DFT results

PBE0 gives Sc4N2O3 (space group C2/m) a theoretical bandgap energy of 3.9 eV.

HSE06 gives MgCd5Se6 (space group C222) a theoretical bandgap energy of 1.8 eV.

r²SCAN gives WMoN2 (space group Amm2) a theoretical bandgap energy of 0.0 eV.

DD-PBE0 predicts that wurtzite AlSb (space group P63mc) (-1.5% biaxial strain in the (0001) plane) has a theoretical bandgap energy of 1.4 eV. Experimentally, unstrained AlSb (phase not stated) has a band gap of 1.6 eV (indirect, approximate absorption edge, optical absorption).

HSE06+D3(BJ) gives AsF3 (space group Pna21) (at 1.5 GPa) a theoretical bandgap energy of 6.7 eV.

r²SCAN gives La8AgAuAl2 (space group I4/mmm) (+4.5% shear strain between [100] and [001]) a theoretical bandgap energy of 0.0 eV.

HSE06 predicts that BaCaBiSbO6 (space group R3) has a theoretical bandgap energy of 3.3 eV.

DD-RSH-CAM gives ordered YCl1.5I1.5 (space group P-6) a theoretical bandgap energy of 4.1 eV.

DD-RSH-CAM predicts that SrAgPO4 (space group Cmcm) has a theoretical bandgap energy of 5.9 eV.

r²SCAN gives LiAgPtSn (space group F-43m) a theoretical bandgap energy of 0.0 eV.

HSE06 gives Ru2W3CN4 (space group P3m1) a theoretical bandgap energy of 0.0 eV.

HISS predicts that SrCuZnGa (space group R3m) has a theoretical bandgap energy of 0.0 eV.

HSE06 predicts that HfSSe (space group C2/m) has a theoretical bandgap energy of 1.2 eV.

GW (G0W0 from r2SCAN) predicts that KBrI2 (space group P63/mmc) has a theoretical bandgap energy of 4.0 eV.

r²SCAN gives CrSi2 (space group I4/mmm) a theoretical bandgap energy of 0.0 eV. When CrSi2 (P6222) is measured, the band gap is 0.3 eV (300 K).

LC-ωPBE predicts that ordered Zn1.5Hg0.5WO4 (space group P1) (-1.2% uniaxial strain along [001]) has a theoretical bandgap energy of 6.3 eV.

HSE06 gives ZnNi2AuN (space group P4/mmm) a theoretical bandgap energy of 0.0 eV.

HSE06 predicts that Cu7AgP4 (space group P-43m) has a theoretical bandgap energy of 0.0 eV.

r²SCAN predicts that NaLi2MoF6 (space group R-3) (+3% uniaxial strain along [0001]) has a theoretical bandgap energy of 3.1 eV.

HSE06 gives LaZnGa2Al4 (space group P4/mmm) a theoretical bandgap energy of 0.0 eV.

optB88-vdW predicts that LaAgCdSb2 (space group P3m1) has a theoretical bandgap energy of 0.2 eV.

AK13 predicts that Cs3RbAuI2Cl (space group Pm) has a theoretical bandgap energy of 5.2 eV.

PBEsol predicts that RhCuAl (space group P-3m1) has a theoretical bandgap energy of 0.0 eV.

rSCAN predicts that ScInN2 (space group P-4m2) (-1.5% uniaxial strain along [001]) has a theoretical bandgap energy of 1.7 eV.

HISS predicts that Cu2PbO2 (space group C2/c) has a theoretical bandgap energy of 2.4 eV. Measurements on it find a band gap of 1.7 eV (powder, optical measurement).

AM05 gives Mg3Pd2PtGa3 (space group P-62m) (remark: doubtful: it relaxed to a cell whose proportions differ from the given one's by over 8%) a theoretical bandgap energy of 0.0 eV.

GW (G0W0 from HSE06) predicts that double perovskite MgLa2GeO6 (at 10 GPa) has a theoretical bandgap energy of 6.8 eV.

HSE03 gives PtPbAsO6 (space group P312) a theoretical bandgap energy of 0.0 eV.

HSEsol gives EuPd2Pt2Ag (space group Imm2) a theoretical bandgap energy of 0.0 eV.

vdW-DF-cx gives CdAl4P4Te (space group R3m) (+1% uniaxial strain along [11-20]) (remark: doubtful: the gap is so narrow that the bands may be crossed or inverted) a theoretical bandgap energy of 0.1 eV.

PBEsol+DMFT gives MgVFe4 (space group F-43m) (on the lattice of MgTiFe4) a theoretical bandgap energy of 0.0 eV.

HSE12 predicts that Al4N2PSb (space group Pm) (+1% uniaxial strain along [001]) has a theoretical bandgap energy of 0.0 eV.